DFT results

We ran DFT (PBE) on the (100) surface of ZrGa3 (I4/mmm) (7.7 Å film) (remark: doubtful: the cell isn't fully relaxed) and found that its work function φ is 4.2 eV. We ran MACE-MPA-0+D3(BJ) (machine-learned potential) on a (112̄0)-oriented surface of ordered Sc₀.₅Al₀.₅N (#166) (thickness t = 7.6 Å) and found that its surface formation energy is 3.1 J m-2. When Mg₆SeSTe₄ (#12) is calculated with DFT (PBEsol) (remark: doubtful: the cell and its end members may not have kept one structure), the enthalpy of mixing ΔH_mix from the Immm end members Mg₃SeTe₂ and Mg₃STe₂ is 0.580 meV per atom. We ran r2SCAN+D3(BJ) on Br substituting for Cl in BeCl2 (C2/c) (1 in 20) (remark: doubtful) and found that its unit-cell edge length b is 9.756 Å and its lattice constant c is 5.184 Å. We ran DFT (PBEsol) on ordered W₀.₅Mo₀.₅Al₅ (#149) and found that its unit-cell edge length a is 4.879 Å and its lattice constant c is 8.827 Å. We ran DFT-LDA on a neutral hydrogen interstitial defect in orthorhombic FeS₂ (48-atom host supercell, Fe-rich regime) (remark: doubtful: it includes the strain energy of another functional's geometry) and found that its formation energy is 1.1 eV. When Cu substituting for Ni (next to 4 Mn and 8 Ni) in Mn2PtNi5 (P4/mmm) (10% Cu) is calculated with DFT (PBEsol), the D(E) averaged from about 0.4 eV below to about 0.4 eV above E_F is 1.010 states/eV per atom, the spin polarisation near the Fermi level is 17.86 %, the total magnetization of the cell is 17.79 μB and the largest local spin magnetic moment μ_spin is 3.230 μB. We ran DFT (PBE) on substitutional silicon on the aluminum site in alpha-NaAlO₂ ((0001) biaxial strain ε_∥ = +1.2% (ordered-cell indexing), 1 of 7 sublattice sites) and found that its theoretical maximum bandgap in the neighbourhood of the Fermi energy is 4.063 eV and its theoretical energy separation between the highest filled and lowest empty states is 0.000 eV. When a freestanding sheet of α-SnSe (1-layer slab) is calculated with DFT-LDA (remark: doubtful), the directionally averaged hole effective mass (harmonic mean) is 0.123 m_0. When a (112̄0)-oriented surface of ordered Mg₀.₅Zn₀.₅O (#156) (thickness t = 9.8 Å) is calculated with DFT (PBEsol), the mean nearest-neighbour (NN) spacing is 1.928 Å, the film thickness (nucleus to nucleus) is 8.237 Å and the shortest interatomic distance is 1.868 Å. We ran DFT (PBEsol) on a neutral missing oxygen atom (4-fold site) in LaTaO₄ (#15) (24-atom host supercell, chemical potentials taken from the elemental phases) and found that its formation energy is 6.0 eV. When substitutional manganese on the iron site in Co₂FeAl (#225) (substituted fraction x = 1/8) is calculated with DFT (PBEsol), the unit-cell edge length a is 5.626 Å, the mean distance between the dopant and its 8 nearest neighbours is 2.455 Å and the relative change in volume per atom is 0.049 %. When TaNbW2S4Se4 (P-6m2) is calculated with DFT-LDA (remark: doubtful: it includes the strain energy of another functional's geometry), the enthalpy of mixing ΔH_mix from the P6̄m2 end members NbWS₂Se₂ and TaWS₂Se₂ is -0.056 meV per atom. We ran HSE06@PBE on the (001) surface of BiSeCl (Pnma) (15.6 Å film) and found that its theoretical band gap is 2.3 eV. When monoclinic HfO₂ (#14) is calculated with PET-OMAD-S (machine-learned potential), the volume per atom is 11 Å3/atom. Experiment gives it a volume of 11.53 Å³/atom (diffraction). We ran SevenNet-0 (machine-learned potential) on a (112̄0)-oriented surface of CoNiSi₄ (#166) (thickness t = 5.7 Å) and found that its surface formation energy is 1.0 J m-2. We ran PW91 on a (112̄0)-oriented surface of CdGeN₂ (#156) (thickness t = 8.2 Å) (remark: doubtful: the gap is so narrow that the bands may be crossed or inverted) and found that its theoretical lowest direct band-gap energy E_dir is 0.191 eV. When Ti₃Rh₅ (#55) is calculated with DFT (PBEsol), the D(E) averaged from about 0.4 eV below to about 0.4 eV above E_F is 0.537 states/eV per atom. When Pt (Fm-3m) is calculated with revPBE+SOC, the theoretical band gap is 0.0 eV. When Pt (Fm-3m) is measured, the band gap is 0 eV (a metal, no gap). When graphite (C) (#194) is calculated with rev-vdW-DF2, the volume per atom is 9 Å3/atom. In the lab, C (P63/mmc) shows a volume of 8.82 Å³/atom (diffraction). When ordered As₂S₁.₅Se₁.₅ (#8) is calculated with PBE+D3(BJ), the ΔH_f is -0.2 eV per atom. When Li₆ZnGa₂ (#12) is calculated with PET-OMat-S (machine-learned potential), the Voigt–Reuss–Hill shear modulus is 9.24 GPa, the aggregate Young's modulus Y (VRH) is 24.81 GPa, the maximum phonon frequency at Γ (simulation cell) is 355.5 cm^-1, the Poisson's ratio (Hill) is 0.342, the speed of sound (longitudinal, polycrystalline) is 3.869 km/s and the transverse wave speed c_T in a polycrystalline solid is 1.895 km/s. We ran DFT (PBE) on a (010)-oriented surface of IrPd₂ (#65) (thickness t = 17.4 Å) and found that its surface formation energy is 2.4 J m-2. We ran DFT (PBEsol) on a neutral O interstitial in Ni2NH (P-4m2) (32-atom cell) and found that its D(E) averaged from about 0.4 eV below to about 0.4 eV above E_F is 0.436 states/eV per atom. When Cd₄S₂TeSe (#6) is calculated with DFT-LDA (remark: doubtful: the gap is so narrow that the bands may be inverted), the directionally averaged hole effective mass (harmonic mean) is 0.122 m_0. We ran DFT-LDA on a (010)-oriented surface of Li₂ScBiS₄ (#12) (thickness t = 9.4 Å) (remark: doubtful: it includes the strain energy of another functional's geometry) and found that its surface formation energy is 0.9 J m-2. We ran AM05 on a neutral missing copper atom in MgCu₂ (#227) (supercell size: 24 atoms) and found that its D(E) averaged from about 0.4 eV below to about 0.4 eV above E_F is 0.356 states/eV per atom. We ran DFT (PBE) on the (110) surface of Co (Fm-3m) (16.2 Å film) and found that its mean nearest-neighbour (NN) spacing is 2.442 Å, its film thickness (nucleus to nucleus) is 14.73 Å and its shortest interatomic distance is 2.373 Å. We ran DFT (PBE) on a (001)-oriented surface of B1 PbSe (thickness t = 9.2 Å) (remark: doubtful: it includes the strain energy of another functional's geometry) and found that its surface formation energy is 0.2 J m-2. When a neutral iron-on-palladium antisite defect (next to 2 Fe, 2 Mn, 6 Ni and 2 Pd) in MnFe₂Pd₃Ni₆ (#6) (supercell size: 24 atoms) is calculated with DFT (PBEsol), the D(E) averaged from about 0.4 eV below to about 0.4 eV above E_F is 0.803 states/eV per atom, the spin polarisation near the Fermi level is -40.66 %, the total magnetization of the cell is 30.65 μB and the largest local spin magnetic moment μ_spin is 3.375 μB. We ran DFT (PBE) on ordered Sc₀.₂₅Al₀.₇₅N (#221) and found that its Voigt–Reuss–Hill shear modulus is 182.5 GPa, its aggregate Young's modulus Y (VRH) is 432.1 GPa, its enthalpy of mixing ΔH_mix from the Fm3̄m end members ScN and AlN is 158.4 meV per atom, its Poisson's ratio (Hill) is 0.184, its speed of sound (longitudinal, polycrystalline) is 10.82 km/s and its transverse wave speed c_T in a polycrystalline solid is 6.736 km/s. We ran DFT (PBE) on a (112̄0)-oriented surface of YCd₂ (#191) (thickness t = 5.0 Å) and found that its work function φ is 3.7 eV.